DFT results

| formula | symmetry | case | theory | remark | result | expt. |
|---|---|---|---|---|---|---|
| trigonal Al1 Bi7 Ge8 Te20 | P3m1 | nonmagnetic calculation | r2SCAN+D4 | - | calculated band gap 0.83 eV | - |
| rhombohedral Al1 Se1 | R-3m | (0001)-oriented surface | HSE06, as a correction to r2SCAN+rVV10 | - | ionisation energy by HSE06 5.66 eV; electron affinity by HSE06 at the most stable face 3.93 eV | - |
| PdGa8Ge3Br32 | C2/m | - | HSE06+D3 | - | calculated band gap 2.00 eV | - |
| ZnAsS3 | C2/m | - | r2SCAN+rVV10 | no self-trapped carrier was found | hole self-trapping energy 0.00 eV | - |
| triclinic Bi8 O48 Sr16 Ti1 Y7 | P1 | - | r2SCANh | - | volume 14.6 Å³ per atom | - |
| hexagonal Ga3 Nb2 Ti3 | P6$_{3}$/mcm | (10-11)-oriented surface | r²SCAN | - | work function 3.72 eV | - |
| monoclinic H1 O3 P1 Sn1 | P2$_{1}$/c | - | r2SCAN+rVV10 | - | volume 14.1 Å³ per atom | H1 O3 P1 Sn1 (Cc): volume 14.62 Å³/atom (295 K, diffraction) |
| cubic In1 O6 Y3 | Ia-3 | ion: H, by: interstitial, directions: 1 | r2SCAN (on a learned potential's structures, which DFT didn't relax again where its forces were small, with any size correction from that potential's own relaxations) | - | migration barrier for interstitial H along the easiest path 0.879 eV | - |
| monoclinic Ba8 In8 O19 | Cm | - | HSE | - | calculated band gap with spin-orbit coupling 2.54 eV; density 6.36 g/cm³; energy above competing phases 17 meV/atom | - |
| nitratine (NaNO$_{3}$) | - | - | a learned potential, on slabs that it relaxed and DFT didn't | - | mean surface energy of the equilibrium shape, from slabs that a learned potential relaxed and DFT didn't 0.26 J/m²; share of the equilibrium shape on its main form of face, from slabs that a learned potential relaxed and DFT didn't 82 %; flatness of the equilibrium shape, from slabs that a learned potential relaxed and DFT didn't 1.41; elongation of the equilibrium shape, from slabs that a learned potential relaxed and DFT didn't 1; sphericity of the equilibrium shape, from slabs that a learned potential relaxed and DFT didn't 0.855 | - |
| rhombohedral Mg16 Mn1 O48 Sn15 | R3 | - | r2SCANh | the magnetic order is undecided | net moment 0.04 μB per atom | - |
| orthorhombic Fe1 O3 Tb1 | Pnma | - | r2SCAN+U | - | energy of formation -2.89 eV per atom | formation enthalpy -1372 kJ/mol (298.15 K, solid-state electrochemical cells and DSC) |
| tetragonal Cd2 Cu1 Ga1 Te4 | I-42m | (1 0 1)-oriented surface | r²SCAN | - | surface energy 0.36 J/m² | - |
| 2H-SiC | P63mc | interstitial Pd | the study of a defect (r2SCAN, against HSE06's band edges) | - | defect's formation energy in mid-gap, under the growth that favours it 8.74 eV; interstitial's formation energy in mid-gap, from its element 8.02 eV | - |
| monoclinic Ca1 Nb1 O4 | P2$_{1}$/c | - | HSEsol | - | calculated band gap 4.23 eV | - |
| cubic ordered Hg$_{0.25}$Cd$_{0.75}$Te | P-43m | - | r2SCAN+rVV10 | - | energy of formation -0.43 eV per atom | - |